According to PBE, In2GaAlSe6 (indium gallium aluminum selenide) (space group R3, No. 146) (uniaxial strain ε = -1% along [11-20]) has an average lateral strain of 0.351 %.
According to MACE-MPA-0 (machine-learned potential), MnCr2S4 (space group C2/m) has a cell volume per atom of 17.9 Å³/atom. In the lab, MnCr2S4 (Fd-3m) shows a volume of 18.45 Å³/atom (diffraction).